Calculated properties

crystal; space group; case; method; remark; result; expt.
ordered Mg0.4Cd0.4Hg0.2S; R3m; -; PET-MAD-S 1.6 (machine-learned potential); without LO-TO splitting; highest zone-center phonon frequency 378 cm⁻¹; -
ZrMoTe8; P422; (100) surface, 12.9 Å film; vdW-DF-C09; -; surface energy 0.34 J/m²; -
CuIrCs4C4; P-3m1; -; MACE-MPA-0 (machine-learned potential); -; "elastic constant C11 20.08 GPa; elastic constant C12 7.68 GPa; elastic constant C13 3.54 GPa; elastic constant C33 217.6 GPa; elastic constant C44 1.64 GPa; highest zone-centre vibration of the computed cell 1706 cm⁻¹"; -
AlGa3In2N6; P3m1; P(N) defect (site 6 of 6), substituted fraction x = 1/24; GGA-PBEsol; -; substitution energy 1.80 eV; -
Ca2CuO2Cl2; I4/mmm; (100) surface, 5.7 Å film; GGA-PBE; doubtful; density of states within about 0.2 eV of the Fermi level 0.278 states/eV per atom; -
Nb3VO8; Immm; -; SevenNet-0 (machine-learned potential); -; elastic Debye temperature 466.7 K; -
MgZn3Cd6In6; P1; -; PET-OMat-S (machine-learned potential); -; bulk modulus 39 GPa; -
Nb4S5Se3; P3m1; Cl substituting for S (site 4 of 5), 20% Cl; r2SCAN+D3(BJ); -; "lattice constant a 3.364 Å; lattice constant c 24.99 Å; mean distance from the doped site to its 3 nearest neighbours 2.542 Å; change in volume per atom -0.403 %"; -
Zn2MgO3; P6_3mc; Zn(Mg)⁰ defect, 48 atoms per supercell; GGA-PBEsol; -; "calculated widest gap near the Fermi level 1.246 eV; calculated gap between filled and empty levels 1.246 eV"; Zn2MgO3 (alloy, P63mc): band gap = 3.99 eV (film, optical transmission)
MoNbSe4; Cm; nanosheet, layer number N = 1; PBE+D3(BJ); -; density of states within about 0.2 eV of the Fermi level 0.687 states/eV per atom; -
Ga2TeSe; R3m; sheet, 4 layers; HSE06@PBE; doubtful; ionization potential 5.60 eV; -
CdSnAs2; R-3m; (11-20) surface, 6.0 Å film; GGA-PBEsol; -; surface energy 0.72 J/m²; -
Heusler TiFe2Sn; Fm-3m; (110) surface, 6.3 Å film; r²SCAN; doubtful; work function 4.41 eV; -
C54 TiGe2; -; (001) surface plane, d_slab = 10.9 Å; r²SCAN; -; density of states within about 0.2 eV of the Fermi level 0.681 states/eV per atom; -
V3Bi3N8; Pm; neutral native vanadium interstitial, 28 atoms per supercell; AM05; -; calculated gap between filled and empty levels 0.000 eV; -
ordered In0.25Ga0.75Te0.25Se0.75; P3m1; Va(Ga)⁰ defect (next to 1 Ga and 3 Se), 32-atom supercell, -0.75% in-plane biaxial strain, (0001)-oriented in the ordered crystal's frame; DFT-LDA; doubtful; "net spin moment of the cell 0.322 μB; largest spin moment on one atom 0.113 μB"; -
Ru; -; (111)-cut slab, thickness ≈ 11 Å, Au substituted for the outermost Ru; GGA-PBEsol; -; density of states within about 0.2 eV of the Fermi level 0.791 states/eV per atom; -
MoTi3Si4; Pmmm; Va(Ti)⁰ defect (site 3 of 3), 32-atom supercell, -1.5% in-plane biaxial strain, (010)-oriented in the ordered crystal's frame; GGA-PBEsol; -; "mean outward shift of the defect site's first shell of neighbours -0.073 Å; largest shift of a host atom 0.209 Å"; -
ordered Cd0.5Zn0.5SnO3; R3; Sn(Cd)⁰ defect, 40 atoms per supercell; GGA-PBEsol; -; "calculated widest gap near the Fermi level 0.877 eV; calculated gap between filled and empty levels 0.598 eV"; -
CuAgHf4; C2/m; (100) surface plane, d_slab = 22.7 Å; DFT-LDA; -; density of states within about 0.2 eV of the Fermi level 0.938 states/eV per atom; -
ordered Ta0.25Nb0.75N; Pmm2; Va(Nb)⁰ defect (site 1 of 3), 32 atoms per supercell; DFT-LDA; -; density of states within about 0.4 eV of the Fermi level 0.262 states/eV per atom; -
Sn5C3; P-43m; Bi(Sn) defect (4-fold site), substituted fraction x = 1/20; optB88-vdW; -; density of states within about 0.4 eV of the Fermi level 0.170 states/eV per atom; -
Y2CaTe2Se2; P2/m; -; vdW-DF-cx; doubtful; mean electron effective mass 0.33 electron masses; -
ordered W0.5Mo0.5Si2; Imma; (110) surface plane, d_slab = 7.8 Å; SevenNet-0 (machine-learned potential); -; surface energy 1.67 J/m²; -
MnP-type SnPd; -; -; GGA-PBEsol; -; volume 19.0 Å³ per atom; volume = 18.74 Å³/atom (diffraction)
HgCdPCl; R3m; nanosheet, layer number N = 1; r2SCAN+D3(BJ); doubtful: the k-mesh, or the interpolation on it, may be too coarse; work function 4.07 eV; -
Ag2MgNa5O4; C2; large pair separation; GGA-PBEsol; -; "lattice constant a 7.972 Å; lattice constant b 10.83 Å; lattice constant c 8.080 Å; shortest distance between the two Mg atoms 4.560 Å"; -
D022-Ga3Ti; -; (100) surface plane, d_slab = 5.6 Å; MACE-MPA-0 (machine-learned potential); -; surface energy 1.33 J/m²; -
BiInSb6Te12; Pm; -; PET-OMat-S+D3(BJ) (machine-learned potential); -; "shear modulus (Hill average) 15.58 GPa; Young's modulus (Hill average) 40.14 GPa; highest zone-centre vibration of the computed cell 166.8 cm⁻¹; Poisson's ratio (Hill average) 0.288"; -
NiMgO2; R-3m; (11-20) surface plane, d_slab = 4.5 Å; GGA-PBE; doubtful: the gap is so narrow that the bands may be crossed or inverted; calculated band gap 0.08 eV; -
half-Heusler CdLiAs; -; (110) surface plane, d_slab = 4.5 Å; PET-MAD-S 1.6 (machine-learned potential); -; surface energy 0.55 J/m²; -
chalcopyrite GaAgTe2; -; -; PET-OMat-S (machine-learned potential); -; "shear modulus (Hill average) 15.80 GPa; Young's modulus (Hill average) 41.86 GPa; elastic constant C11 54.67 GPa; elastic constant C12 34.24 GPa; elastic constant C13 33.16 GPa; elastic constant C33 49.48 GPa"; -